When WMo3 (Fm-3m) is calculated with r²SCAN, the average volume per atom is 15.7 Å3/atom.
When alpha-GaO(OH) is calculated with HSE, the average volume per atom is 8.2 Å3/atom. When GaO(OH) (Pnma) is measured, the volume is 8.19 Å³/atom (diffraction).
When PtIrTe₃ (R3̄m, #166) is calculated with r2SCAN+D4, the average volume per atom is 23.8 Å3/atom.
When C15 SrPd₂ is calculated with r²SCAN, the average volume per atom is 20.2 Å3/atom. In the lab, it shows a volume of 19.77 Å³/atom (diffraction).
We ran HSE on ThCu₂P₂ (P3̄m1, #164) and found that its average volume per atom is 18.2 Å3/atom. When it is measured, the volume is 18.18 Å³/atom (diffraction).
When Tl₂SeCl₄ (P4/mmm, #123) is calculated with HSEsol, the average volume per atom is 30.7 Å3/atom.
We ran r²SCAN on TmRuZn (Pnma, #62) and found that its average volume per atom is 17.9 Å3/atom.
We ran r2SCAN+rVV10 on Mg2ZrSn (P4/mmm) and found that its average volume per atom is 21.1 Å3/atom.
We ran rev-vdW-DF2 on ScAlCO (P6₃mc, #186) and found that its average volume per atom is 11.6 Å3/atom. When ScAlCO (R-3m) is measured, the volume is 11.55 Å³/atom (293 K, diffraction).
When cubic GeTe is calculated with r²SCAN, the average volume per atom is 26.7 Å3/atom. As measured, GeTe (Fm-3m) has a volume of 27.16 Å³/atom (diffraction).
We ran r2SCAN+rVV10 on CdZnGe2P4 (I-4) and found that its average volume per atom is 20.9 Å3/atom.
We ran r²SCAN on Ba2UAs3 (C2/m) and found that its average volume per atom is 32.1 Å3/atom.
When RbGe₃As₃ (Pnma, #62) is calculated with r2SCAN+rVV10, the average volume per atom is 26.1 Å3/atom.
We ran r2SCANh on BaSn₃O₄ (P6̄2c, #190) and found that its average volume per atom is 19.4 Å3/atom.
When Bi(HSeO₃)(SeO₃) (Cc, #9) is calculated with r2SCAN+D4, the average volume per atom is 14.4 Å3/atom.
We ran r2SCAN+rVV10 on Hf₂(CN₂)N₂ (P3̄m1, #164) and found that its average volume per atom is 12.2 Å3/atom.
We ran r²SCAN on K₂Cd₃GeAs₄ (Cm, #8) and found that its average volume per atom is 27.2 Å3/atom.
When CaEuTbNbO₆ (P1̄, #2) is calculated with r²SCAN, the average volume per atom is 13.6 Å3/atom.
When PrNi₂B₂C (I4/mmm, #139) is calculated with r²SCAN, the average volume per atom is 11.4 Å3/atom.
We ran r2SCAN+rVV10 on tetragonal BaNi₂As₂ and found that its average volume per atom is 19.8 Å3/atom.
When YTaCo4B4 (P4/mmm) is calculated with r²SCAN, the average volume per atom is 10.6 Å3/atom.
When BiSc₃Te₂ (Immm, #71) is calculated with r2SCAN+rVV10, the average volume per atom is 25.8 Å3/atom.
When MgSnO₃ (Pnma, #62) is calculated with r²SCAN, the average volume per atom is 11.0 Å3/atom.
When Li₃Zn (Fm3̄m, #225) is calculated with r2SCAN+rVV10, the average volume per atom is 16.2 Å3/atom.